First-principles data

With DFT (PBEsol), we obtain for a sheet of PtSe2 (remark: without LO-TO splitting) a highest Γ-point phonon frequency of 230 cm^-1.
With DFT (PBEsol), we obtain for LiZnH2 in No. 123 a density of electronic states g(E) within roughly 0.2 eV on either side of the Fermi level of 0.154 states/eV per atom and an average v_F of 9.273 10⁵ m/s.
With DFT (PBEsol), we obtain for tetragonal Zr2Fe (remark: without LO-TO splitting) a highest Γ-point phonon frequency of 254 cm^-1.
Calculations on Ruddlesden–Popper Sr3Co2O5Cl2 (-1% biaxial strain in the (001) plane) with DFT (PBEsol) yield a length of lattice vector a of 3.763 angstrom, a lattice parameter c of 24.52 angstrom, a crystallographic density D_x of 5.085 g/cc, an avg. NN distance r_NN of 2.220 angstrom, a distance from cobalt to the closest atom in its first coordination shell of 1.836 angstrom and a maximum distance from Co to its first-shell neighbors of 1.899 angstrom. In experiments on unstrained Sr3Co2O5Cl2 (I4/mmm), a = 3.891, c = 23.875 Å (diffraction).
Calculations on Mo2CoS4 in No. 12 (+1% biaxial strain in the (001) plane) with GFN1-xTB (tight binding) yield a computed band-gap energy of 0.00 eV.
With WC, we obtain for BaZrO3 in No. 221 (on the lattice of BaMoO3) a computed lowest direct band-gap energy E_dir of 3.349 eV. As measured, unstrained BaZrO3 (cubic perovskite, Pm-3m) has a smallest direct gap of 5.3 eV (Gamma-Gamma).
Calculations on ZrSiC2 in No. 156 with PET-MAD-S 1.6 (machine-learned potential) yield a bulk modulus K of 164 GPa.
Calculations on Ta2O5 in Cm (+1.5% shear strain between [100] and [010]) with DFT (r2SCAN) yield a harmonic average of the effective mass of holes over crystal directions of 2.240 m₀, a ΔE vs. the undeformed cell of 0.570 meV/atom and a stress in shear of 0.935 GPa.